Computed values

formula & symmetry & case & functional & remark & result & lab value \\
\hline
rhombohedral Ti$_4$MoN$_5$ & R-3m & +1% biaxial strain in the (0001) plane & PBE & - & lattice constant a 3.026 Å; lattice constant c 37.10 Å; density 6.051 g/cm³; mean distance to the nearest neighbour 2.132 Å; shortest distance from Ti to its first shell of neighbours 2.117 Å; longest distance from Ti to its first shell of neighbours 2.136 Å & - \\
tetragonal In$_2$GaAs$_3$ & I-4m2 & -3% biaxial strain in the (001) plane & PBE+D3 & - & volume 26.6 Å³/atom & - \\
RuCoAl2 & I4/mmm & +1% uniaxial strain along [100] & PBEsol & doubtful & density of states within about 0.2 eV of the Fermi level 0.515 states/eV per atom & - \\
tetragonal HfS$_2$ & P4$_2$/nmc & - & HSE06@PBE & - & calculated smallest direct gap 1.721 eV & - \\
monoclinic Ga$_5$PAs$_4$ & Cm & - & r²SCAN & - & mean electron effective mass 0.07 m_e & - \\
hexagonal SrSn$_2$ & P6/mmm & on the lattice of SrGa2 & r²SCAN & - & density of states within about 0.2 eV of the Fermi level 0.495 states/eV per atom; elastic constant C11 152.1 GPa; elastic constant C12 229.2 GPa; elastic constant C13 54.91 GPa; elastic constant C33 83.50 GPa; elastic constant C44 33.03 GPa & - \\
rutile (TiO$_2$) & - & -2% uniaxial strain along [001] & Buckingham (force field) & without LO-TO splitting & highest zone-center phonon frequency 873 cm-1 & unstrained TiO2 (rutile, P42/mnm): highest zone-centre phonon = 826 cm⁻¹ (single crystal, B2g mode) \\
orthorhombic Cs$_2$HgGeCl$_6$ & Amm2 & +0.75% uniaxial strain along [001] & PBEsol & - & density of states within about 0.2 eV of the Fermi level 0.048 states/eV per atom; energy relative to the unstrained cell 0.113 meV/atom; uniaxial stress, positive in tension 0.159 GPa & - \\
tetragonal YNbO$_4$ & P-4m2 & - & PBE & - & lowest optical phonon at the zone centre (negative if imaginary) -202.2 cm⁻¹ & - \\
TiSiO4 & P2 & -1.5% biaxial strain in the (001) plane & PBEsol & doubtful & hole mass (harmonic mean over directions) 2.335 m_e & - \\
tetragonal NaLiCoF$_4$ & P4$_1$22 & - & PBE+U & - & volume 12.6 Å³/atom & - \\
hexagonal Na$_6$PBi & P-6m2 & - & PBEsol & doubtful & elastic constant C44 8.33 GPa; Poisson's ratio (Hill average) 0.303; longitudinal speed of sound in a polycrystal 3.449 km/s; transverse speed of sound in a polycrystal 1.835 km/s; elastic Debye temperature 204.1 K & - \\
4H-Ge & P63/mmc & -4.5% biaxial strain in the (0001) plane & PBE & - & calculated band gap 0.00 eV & - \\
trigonal CaZn$_2$PAs & P3m1 & - & MACE-MPA-0 (machine-learned potential) & - & lowest optical phonon at the zone centre (negative if imaginary) 76.44 cm⁻¹ & - \\
orthorhombic In$_2$TeS & Fmmm & -1.6% biaxial strain in the (001) plane & PET-MAD-S 1.6 (machine-learned potential) & - & energy relative to the unstrained cell 2.564 meV/atom; mean in-plane stress, positive in tension -0.862 GPa & - \\
cubic SrNbO$_3$ & - & -0.75% biaxial strain in the (001) plane & PBE & - & volume 13.2 Å³/atom & unstrained SrNbO3 (Pnma): volume = 13.07 Å³/atom (diffraction) \\